DFT results

When Cs2PoCl2Br4 (I4/mmm) is calculated with DFT-r2SCAN, the atomic volume is 37.0 Å³/atom.
We ran MS1 on LaAl3O6(001) (C2/c) (5.4-Å-thick slab) (remark: doubtful: it includes the strain energy of another functional's geometry) and found that its surface energy per unit area is 1.13 J m-2.
When Nb at the In position (Nb(In)) (site 2 of 2) in gamma-indium monoselenide (site fraction 1/14) is calculated with r²SCAN+D3(BJ), the unit cell dimension a is 4.025 Å, the lattice parameter c is 25.09 Å, the mean dopant-site bond length (CN = 4) is 2.613 Å and the volumetric strain based on volume per atom is -0.737 %.
When a sheet of MgCd2Cl6 (C2/m) (1 layer) is calculated with r²SCAN+D3(BJ), the ionization potential is 8.32 eV.
When TiNi3Al4 (I4/mmm) is calculated with PBEsol+DMFT, the maximum PM-phase persistent d-shell moment is 0.451 μ_B, the largest unscreened (instantaneous) d-shell local moment is 1.700 μ_B and the mass enhancement factor is 1.398.
When RuCuAl3 (I4mm) is calculated with BLYP (remark: doubtful: it includes the strain energy of another functional's geometry), the enthalpy of formation is -0.40 eV atom⁻¹.
We ran DFT-PBEsol on a neutral Ga vacancy defect (Va(Ga)) (site 2 of 2) in VFe4Ga3 (I4/mmm) (32-atom simulation cell, with respect to the elemental phases) and found that its formation energy E_f is 2.77 eV.
When Ag2TeS2Se (Cmc2_1) is calculated with DFT-HSE06, the calculated maximum bandgap in the neighbourhood of the Fermi energy is 2.180 eV and the calculated E_LUMO − E_HOMO is 2.180 eV.
When the (010) surface of CaWO4 (calcium tungstate) (P2/c) (11.5-Å-thick slab) is calculated with revTPSS (remark: doubtful: it includes the strain energy of another functional's geometry), the surface energy per unit area is 0.39 J m-2.
We ran SCAN on Sc3Sn (Pm-3m) and found that its average DOS within approximately ±0.4 eV of the Fermi level is 1.544 states/eV per atom.
We ran DFT-PBEsol on a neutral S antisite on the Te site (S(Te)) (site 1 of 2) in Y8As3Te4S (R-3m) (32-atom simulation cell, with respect to the elemental phases) and found that its formation energy E_f is -0.72 eV.
We ran DFT-r2SCAN on BaAu2Al3(110) (C2/m) (12.5-Å-thick slab) and found that its surface energy per unit area is 0.94 J m-2.
When a slab cut parallel to the (101) plane of V5W4Ru (around 9 Å thick, {510} surface in the parent cubic setting, substitutional Nb on the outermost V sites) is calculated with DFT-HSE06, the WF is 3.73 eV.
We ran DFT-r2SCAN on La2TiMn3B4 (C222) (remark: doubtful) and found that its average DOS within approximately ±0.4 eV of the Fermi level is 0.585 states/eV per atom, its spin polarization near the Fermi level is -8.21 % and its maximum local spin moment is 2.127 μ_B.
We ran DFT-r2SCAN on a neutral P vacancy defect (v(P)) (site 4 of 4) in Fe3CoP4 (Pm) (32-atom supercell) and found that its average DOS within approximately ±0.4 eV of the Fermi level is 0.427 states/eV per atom, its spin polarization near the Fermi level is -35.61 %, its total magnetic moment per cell is 7.987 μ_B and its maximum local spin moment is 1.569 μ_B.
We ran r²SCAN+SOC on Be at the Pd position (Be(Pd)) (site 2 of 2) in TiAl3-type Pd3In (I4/mmm) (site fraction 1/24) and found that its average DOS within approximately ±0.4 eV of the Fermi level is 0.385 states/eV per atom.
We ran MACE-MPA-0 (machine-learned potential) on MnNi4Si5Ge (Cm) and found that its atomic volume is 13.8 Å³/atom.
When the (010) surface of Mg2LaPt (Cmcm) (10.3 Å film) is calculated with mBEEF, the calculated band gap is 0.00 eV.
When W substituting for La in T′-La2CuO4 (I4/mmm) (1 in 10) is calculated with DFT-PBEsol, the ΔE_sub is 4.19 eV.
We ran DFT-HSE06 on fluorite protactinium dioxide(110) (3.8-Å-thick slab) and found that its average DOS within approximately ±0.2 eV of the Fermi level is 0.655 states/eV per atom.
We ran PET-MAD-S 1.6 (machine-learned potential) on Pd substituting for Ag in La2AgCu3 (Fmmm) (1 in 6) and found that its ΔE_sub is -1.20 eV.
When the (110) surface of Ir5Co4 (I4/mmm) (11.0 Å film) is calculated with DFT-HSE06 (remark: not the ground state; doubtful: it includes the strain energy of another functional's geometry), the surface energy per unit area is 1.96 J m-2.
We ran WC on the (11-20) surface of LiMgH3 (R-3) (9.9 Å film) (remark: doubtful: it includes the strain energy of another functional's geometry) and found that its surface energy per unit area is 0.65 J m-2.
When a 2D slab of NbWSnS6 (Cm) (layer number N = 1) is calculated with r²SCAN+D3(BJ)-ATM, the cleavage energy is 0.30 J m-2.
When a neutral Cs vacancy defect (v(Cs)) (site 1 of 2) in Cs2BaThS4 (P2/m) (32-atom supercell) is calculated with DFT-PBEsol, the calculated maximum bandgap in the neighbourhood of the Fermi energy is 2.331 eV and the calculated E_LUMO − E_HOMO is 0.000 eV.
When a neutral O interstitial in GeC (P2/m) (32-atom cell, Ge-rich) is calculated with MACE-MPA-0+D3(BJ) (machine-learned potential), the formation energy E_f is -2.07 eV.
When a sheet of SnSe2 (R-3m) (5 layers) is calculated with rVV10 (remark: doubtful), the WF is 5.99 eV. In experiments on SnSe2 (layered, van der Waals, P-3m1), the work function is 4.9 eV (few layers, doped, (001) face, Kelvin probe force microscopy).
We ran DFT-PBEsol on a neutral In vacancy defect (v(In)) (site 2 of 3) in In3Al4P6As (Cm) (42-atom simulation cell, with respect to the elemental phases) (remark: doubtful) and found that its formation energy E_f is 4.08 eV.
When a neutral Li antisite on the S site (Li(S)) in Li2SO4 (lithium sulfate) (Cmcm) (42-atom supercell) is calculated with DFT-HSE06, the calculated maximum bandgap in the neighbourhood of the Fermi energy is 3.288 eV, the calculated E_LUMO − E_HOMO is 2.195 eV, the total magnetic moment per cell is 5 μ_B and the maximum local spin moment is 1.162 μ_B.
We ran DFT-PBEsol on W at the Fe position (W(Fe)) in MnFe2Si (Fm-3m) (site fraction 1/16) and found that its average DOS within approximately ±0.4 eV of the Fermi level is 0.786 states/eV per atom, its spin polarization near the Fermi level is 74.48 %, its total magnetic moment per cell is 22.04 μ_B and its maximum local spin moment is 2.417 μ_B.
When a neutral O interstitial in Sc2C3N6 (C2/m) (33-atom cell, from the pure elements) is calculated with SevenNet-l3i5 (machine-learned potential), the formation energy E_f is 0.38 eV.
We ran DFT-r2SCAN on the (100) surface of KAgInCl6 (C2) (3.5 Å film) and found that its average DOS within approximately ±0.2 eV of the Fermi level is 0.215 states/eV per atom.